Simulation summary

With GGA-PBE, we obtain for NiPt$_{3}$Ge$_{2}$Si$_{2}$ (space group Pm, #6) (-2.4% biaxial strain in the (001) plane) a unit-cell parameter a of 5.524 angstrom, a unit-cell edge length b of 3.508 angstrom, a c-axis lattice parameter of 6.207 angstrom, a D$_{calc}$ of 11.67 g/cm3, an average nearest-neighbor distance ⟨d$_{NN}$⟩ of 2.434 angstrom and a shortest Ni–X distance (X in the first shell) of 2.385 angstrom.

With GGA-PBE, we obtain for ordered Mg$_{0.25}$Cd$_{0.5}$Zn$_{0.25}$S (space group Pmmm, #47) (at 9 GPa) a unit-cell parameter a of 3.670 angstrom, a unit-cell edge length b of 5.187 angstrom, a c-axis lattice parameter of 7.329 angstrom, a D$_{calc}$ of 5.271 g/cm3, an average nearest-neighbor distance ⟨d$_{NN}$⟩ of 2.579 angstrom and a shortest S–X distance (X in the first shell) of 2.561 angstrom.

Calculations on NiFe$_{2}$Li$_{3}$O$_{6}$ (space group C2/m, #12) with PBE+U yield a unit-cell parameter a of 13.02 angstrom, a unit-cell edge length b of 2.941 angstrom, a c-axis lattice parameter of 5.930 angstrom and a lattice parameter β (conventional cell) of 103.8 deg.

With GGA-PBEsol, we obtain for MgBa$_{2}$Cl$_{4}$I$_{2}$ (space group I4/mmm, #139) (at 1.5 GPa) a unit-cell parameter a of 7.732 angstrom, a c-axis lattice parameter of 10.27 angstrom, a D$_{calc}$ of 3.756 g/cm3, an average nearest-neighbor distance ⟨d$_{NN}$⟩ of 2.639 angstrom, a shortest Mg–X distance (X in the first shell) of 2.349 angstrom and a maximum distance from Mg to its first-shell neighbors of 2.349 angstrom.

Calculations on ordered ZnSe$_{0.2}$Te$_{0.8}$ (space group Imm2, #44) with r²SCAN yield a unit-cell parameter a of 4.264 angstrom, a unit-cell edge length b of 21.32 angstrom, a c-axis lattice parameter of 6.011 angstrom, a D$_{calc}$ of 5.569 g/cm3 and an average nearest-neighbor distance ⟨d$_{NN}$⟩ of 2.573 angstrom.

Calculations on ZrTiSe4 (space group P2/m) with PBE+D3(BJ) yield a unit-cell parameter a of 5.924 angstrom, a unit-cell edge length b of 3.613 angstrom, a c-axis lattice parameter of 6.265 angstrom, a D$_{calc}$ of 5.634 g/cm3, an average nearest-neighbor distance ⟨d$_{NN}$⟩ of 2.586 angstrom and a lattice parameter β (conventional cell) of 90.09 deg.

Calculations on an atomically thin sheet of NiCoO$_{4}$ with GGA-PBEsol yield a unit-cell parameter a of 2.788 angstrom, a unit-cell edge length b of 4.828 angstrom, an average nearest-neighbor distance ⟨d$_{NN}$⟩ of 1.854 angstrom, a thickness excluding van der Waals radii of 1.859 angstrom, a shortest Ni–X distance (X in the first shell) of 1.860 angstrom and a maximum distance from Ni to its first-shell neighbors of 1.861 angstrom.

With PBE+D3(BJ), we obtain for Mo3ReS7Te (space group Cm) (+2.25% biaxial strain in the (100) plane) a unit-cell parameter a of 25.18 angstrom, a unit-cell edge length b of 3.226 angstrom, a c-axis lattice parameter of 5.619 angstrom, a D$_{calc}$ of 6.164 g/cm3, an average nearest-neighbor distance ⟨d$_{NN}$⟩ of 2.429 angstrom and a shortest Mo–X distance (X in the first shell) of 2.408 angstrom.

Calculations on Al$_{2}$Ni$_{3}$Pt$_{3}$ (space group Pmmm, #47) (+0.8% biaxial strain in the (001) plane) with GGA-PBE yield a unit-cell parameter a of 3.671 angstrom, a unit-cell edge length b of 3.869 angstrom, a c-axis lattice parameter of 7.522 angstrom, a D$_{calc}$ of 12.67 g/cm3, an average nearest-neighbor distance ⟨d$_{NN}$⟩ of 2.588 angstrom and a shortest Al–X distance (X in the first shell) of 2.564 angstrom.

With GGA-PBE, we obtain for NbTiN$_{2}$ (space group P4/mmm, #123) a unit-cell parameter a of 3.077 angstrom, a c-axis lattice parameter of 4.325 angstrom, a D$_{calc}$ of 6.844 g/cm3, an average nearest-neighbor distance ⟨d$_{NN}$⟩ of 2.162 angstrom, a shortest Nb–X distance (X in the first shell) of 2.162 angstrom and a maximum distance from Nb to its first-shell neighbors of 2.176 angstrom.

With GGA-PBEsol, we obtain for Cu$_{4}$Zr$_{3}$Ge$_{2}$ (space group P$\bar{6}$2m, #189) a unit-cell parameter a of 6.364 angstrom, a c-axis lattice parameter of 3.977 angstrom, a D$_{calc}$ of 8.011 g/cm3 and an average nearest-neighbor distance ⟨d$_{NN}$⟩ of 2.523 angstrom.

Calculations on NiPt$_{3}$GeSi$_{3}$ (space group Pm, #6) with r²SCAN yield a unit-cell parameter a of 5.522 angstrom, a unit-cell edge length b of 3.555 angstrom, a c-axis lattice parameter of 5.972 angstrom, a D$_{calc}$ of 11.34 g/cm3, an average nearest-neighbor distance ⟨d$_{NN}$⟩ of 2.399 angstrom and a lattice parameter β (conventional cell) of 90.58 deg.

In the lab, TiAs (P63/mmc) shows a = 3.64, c = 12.06 Å (powder). With GGA-PBEsol, we obtain for titanium arsenide (space group P6$_{3}$/mmc, #194) a unit-cell parameter a of 3.603 angstrom, a c-axis lattice parameter of 11.97 angstrom, a D$_{calc}$ of 6.062 g/cm3, an average nearest-neighbor distance ⟨d$_{NN}$⟩ of 2.536 angstrom, a shortest As–X distance (X in the first shell) of 2.509 angstrom and a maximum distance from As to its first-shell neighbors of 2.618 angstrom.

Calculations on Ga$_{3}$In$_{4}$As$_{7}$ (space group R3m, #160) (R3m order with 29% unlike pairs) with GGA-PBE yield a unit-cell parameter a of 4.246 angstrom, a c-axis lattice parameter of 72.95 angstrom, a D$_{calc}$ of 5.216 g/cm3 and an average nearest-neighbor distance ⟨d$_{NN}$⟩ of 2.564 angstrom.

In experiments on InGaZnO4 (amorphous), the density is 5.9 g/cm³ (film, X-ray reflectivity). Calculations on InGaZnO4 (space group R3m) (-0.75% uniaxial strain along [1-100]) with GGA-PBE yield a unit-cell parameter a of 3.344 angstrom, a c-axis lattice parameter of 26.21 angstrom, a D$_{calc}$ of 6.129 g/cm3, an average nearest-neighbor distance ⟨d$_{NN}$⟩ of 2.009 angstrom, a shortest Zn–X distance (X in the first shell) of 2.000 angstrom and a maximum distance from Zn to its first-shell neighbors of 2.022 angstrom.

With GGA-PBEsol, we obtain for ordered In$_{0.5}$Ga$_{0.5}$Sb (space group P3m1, #156) (+2% biaxial strain in the (0001) plane) a unit-cell parameter a of 4.531 angstrom, a c-axis lattice parameter of 7.262 angstrom, a D$_{calc}$ of 5.504 g/cm3, an average nearest-neighbor distance ⟨d$_{NN}$⟩ of 2.714 angstrom, a shortest In–X distance (X in the first shell) of 2.796 angstrom and a maximum distance from In to its first-shell neighbors of 2.821 angstrom.

With GGA-PBE, we obtain for MnDyC$_{4}$ (space group Pbam, #55) a unit-cell parameter a of 6.845 angstrom, a unit-cell edge length b of 9.813 angstrom and a c-axis lattice parameter of 3.296 angstrom.

Measurements on ScBa2SbO6 (Fm-3m) find a = 8.2 Å (powder X-ray diffraction). Measurements on ScBa2SbO6 (tetragonal) find a density of 6.54 g/cm³. With GGA-PBE, we obtain for double perovskite ScBa$_{2}$SbO$_{6}$ a unit-cell parameter a of 8.290 angstrom, a D$_{calc}$ of 6.265 g/cm3 and an average nearest-neighbor distance ⟨d$_{NN}$⟩ of 2.214 angstrom.

Calculations on TiZrMgO$_{5}$ (space group Amm2, #38) with r²SCAN yield a unit-cell parameter a of 10.23 angstrom, a unit-cell edge length b of 3.871 angstrom, a c-axis lattice parameter of 10.06 angstrom, a D$_{calc}$ of 4.061 g/cm3, an average nearest-neighbor distance ⟨d$_{NN}$⟩ of 1.962 angstrom and a shortest Ti–X distance (X in the first shell) of 1.808 angstrom.

Calculations on ordered Mo$_{0.5}$W$_{0.5}$O$_{3}$ (space group P4mm, #99) (-2.4% uniaxial strain along [110]) with GGA-PBE yield a unit-cell parameter a of 5.258 angstrom, a c-axis lattice parameter of 4.164 angstrom, a D$_{calc}$ of 5.422 g/cm3, a shortest O–X distance (X in the first shell) of 1.708 angstrom and an average transverse strain of 1.031 %.

Calculations on NbFeS$_{4}$ (space group P$\bar{6}$m2, #187) (no spin) with PBE+D3(BJ) yield a unit-cell parameter a of 3.223 angstrom, a c-axis lattice parameter of 11.29 angstrom, a D$_{calc}$ of 4.531 g/cm3 and an average nearest-neighbor distance ⟨d$_{NN}$⟩ of 2.360 angstrom.

Calculations on Ta2VMoP4 (space group Pm) (+1% uniaxial strain along [010]) with GGA-PBE yield a unit-cell parameter a of 5.797 angstrom, a unit-cell edge length b of 3.345 angstrom, a c-axis lattice parameter of 6.317 angstrom, a D$_{calc}$ of 8.575 g/cm3, an average nearest-neighbor distance ⟨d$_{NN}$⟩ of 2.450 angstrom and a shortest P–X distance (X in the first shell) of 2.412 angstrom.

With GGA-PBEsol, we obtain for an atomically thin sheet of ordered Ge$_{2}$PBr$_{0.5}$Cl$_{0.5}$ (+6% uniaxial strain in its plane, at right angles to a shortest lattice vector) a unit-cell parameter a of 3.677 angstrom, a unit-cell edge length b of 4.694 angstrom, an average nearest-neighbor distance ⟨d$_{NN}$⟩ of 2.463 angstrom, a thickness excluding van der Waals radii of 8.244 angstrom, a shortest P–X distance (X in the first shell) of 2.403 angstrom and a maximum distance from P to its first-shell neighbors of 2.470 angstrom.

Calculations on SnZnCTe (space group I2$_{1}$2$_{1}$2$_{1}$, #24) (-1% biaxial strain in the (001) plane) with GGA-PBE yield a unit-cell parameter a of 5.321 angstrom, a unit-cell edge length b of 5.438 angstrom, a c-axis lattice parameter of 12.24 angstrom, a D$_{calc}$ of 6.068 g/cm3, an average nearest-neighbor distance ⟨d$_{NN}$⟩ of 2.293 angstrom and a shortest Sn–X distance (X in the first shell) of 2.216 angstrom.

Calculations on ordered GaP$_{0.5}$Sb$_{0.5}$ (space group P$\bar{4}$m2, #115) with GGA-PBEsol yield a unit-cell parameter a of 4.078 angstrom, a c-axis lattice parameter of 5.793 angstrom, a D$_{calc}$ of 5.035 g/cm3, an average nearest-neighbor distance ⟨d$_{NN}$⟩ of 2.460 angstrom, a shortest Ga–X distance (X in the first shell) of 2.416 angstrom and a maximum distance from Ga to its first-shell neighbors of 2.592 angstrom.

Calculations on YV2F11 (space group I4/mcm) with PBE+U yield a unit-cell parameter a of 8.642 angstrom and a c-axis lattice parameter of 10.30 angstrom.

Calculations on RbKV2F10 (space group Pmc21) with PBE+U yield a unit-cell parameter a of 5.746 angstrom, a unit-cell edge length b of 7.844 angstrom and a c-axis lattice parameter of 10.25 angstrom.

Calculations on ordered Hf$_{0.25}$Ti$_{0.75}$Si (space group Pm, #6) with GGA-PBE yield a unit-cell parameter a of 5.079 angstrom, a unit-cell edge length b of 3.681 angstrom, a c-axis lattice parameter of 6.646 angstrom, a D$_{calc}$ of 5.807 g/cm3, an average nearest-neighbor distance ⟨d$_{NN}$⟩ of 2.513 angstrom and a lattice parameter β (conventional cell) of 90.52 deg.

With rev-vdW-DF2, we obtain for Ge4SSe3 (space group P21) (-2.4% uniaxial strain along [010]) a unit-cell parameter a of 7.752 angstrom, a unit-cell edge length b of 4.264 angstrom, a c-axis lattice parameter of 11.60 angstrom, a D$_{calc}$ of 5.142 g/cm3, an average nearest-neighbor distance ⟨d$_{NN}$⟩ of 2.540 angstrom and a shortest Ge–X distance (X in the first shell) of 2.451 angstrom.

With GGA-PBEsol, we obtain for RuCoSi2 (space group P21) a unit-cell parameter a of 4.561 angstrom, a unit-cell edge length b of 4.560 angstrom, a c-axis lattice parameter of 4.567 angstrom, a D$_{calc}$ of 7.559 g/cm3, an average nearest-neighbor distance ⟨d$_{NN}$⟩ of 2.324 angstrom and a lattice parameter β (conventional cell) of 90.20 deg.

Calculations on Cd$_{2}$PbS$_{3}$ (space group Cc, #9) with GGA-PBEsol yield a unit-cell parameter a of 7.348 angstrom, a unit-cell edge length b of 13.59 angstrom, a c-axis lattice parameter of 6.955 angstrom, a D$_{calc}$ of 5.382 g/cm3, an average nearest-neighbor distance ⟨d$_{NN}$⟩ of 2.557 angstrom and a lattice parameter β (conventional cell) of 110.1 deg.

As measured, Ga2O3 (R-3c) has a = 4.979, c = 13.429 Å (α (corundum type), 297 K, X-ray diffraction) and a density of 6.4762 g/cm³ (α (corundum type), 297 K, X-ray density). Calculations on corundum-type gallium(III) oxide with GGA-PBE yield a unit-cell parameter a of 5.066 angstrom, a c-axis lattice parameter of 13.64 angstrom, a D$_{calc}$ of 6.159 g/cm3, an average nearest-neighbor distance ⟨d$_{NN}$⟩ of 1.955 angstrom, a shortest Ga–X distance (X in the first shell) of 1.955 angstrom and a maximum distance from Ga to its first-shell neighbors of 2.108 angstrom.